DFT results

compound  symmetry  system  lab value  theory  result
MoCoB2(102)  Pnma  without spin polarization  -  DFT (PBEsol)  surface energy 3.2 J/m²
Na6GaGe2  R-3m  (01-12) surface  -  r²SCAN+rVV10  surface energy 0.4 J/m²
ZnGa2GeN4  Pmn2_1  -  ZnGa2GeN4 (alloy, P63mc): band gap = 3.02 eV  DD-r²SCANH with spin-orbit coupling  theoretical band gap 3.6 eV
ZnBe2Te3  Imm2  temperature: 300  -  Boltzmann equation in r²SCAN+rVV10  mean lattice thermal conductivity at 300 K by the Boltzmann equation in r2SCAN 21.58 W/(m K); lattice thermal conductivity in r2SCAN with dispersion forces at 300 K in the worst direction 19.02 W/(m K); ratio of the lattice thermal conductivity in r2SCAN with dispersion forces at 300 K in the best direction to that in the worst 1.34; mean width of the phonons, as a share of their frequency, in r2SCAN with dispersion forces at 300 K 0.5 %; share of the lattice thermal conductivity that is tunnelling between modes at 300 K by the Boltzmann equation in r2SCAN 0.30 %
Na2SrO2  P-3m1  -  -  r2SCAN meta-GGA  energy of formation -2.0 eV per atom
scandium tellurate(10-10)  P321  -  -  r2SCAN meta-GGA  surface energy 1.5 J/m²
Cu2Ga2Te3Se  C2  -  -  HSE06 hybrid DFT  theoretical least direct gap 1.30 eV; theoretical band gap with spin-orbit coupling 1.11 eV; density 5.77 g/cm³; energy above competing phases 12 meV/atom
MnPt2Au  P4/mmm  -  -  r2SCAN meta-GGA  volume 16 Å³ per atom
Ag2SiO3  P212121  -  -  DFT (PBEsol)  net moment 0.0 μB per atom
ScNb3C4  Cmmm  -  -  r2SCAN meta-GGA  density 6.74 g/cm³; energy above competing phases -5 meV/atom; cohesive energy 7.45 eV/atom; states at Fermi level 0.29 per eV per atom
Y3Pd2In3  P-62m  -  -  r2SCAN meta-GGA  density 7.32 g/cm³; energy above competing phases 26 meV/atom; cohesive energy 4.29 eV/atom; states at Fermi level 0.52 per eV per atom
MgHgSeS  P3m1  -  -  r²SCAN+rVV10  density 5.43 g/cm³; energy above competing phases 99 meV/atom; cohesive energy 2.96 eV/atom
NaGaP  C2/m  -  -  G0W0@r²SCAN, with spin-orbit coupling where it matters, averaged at 300 K, over all directions  mean hole mass by G0W0 0.641 mₑ
Dy2CO  C2/c  -  -  r2SCAN meta-GGA  shear modulus 108 GPa; Young's modulus 259 GPa
SmAsTe  Pnma  -  -  r²SCAN+rVV10  density 7.48 g/cm³; energy above competing phases -80 meV/atom
rubidium diselenite  P1  -  -  HSE06+D3  energy of formation -1.3 eV per atom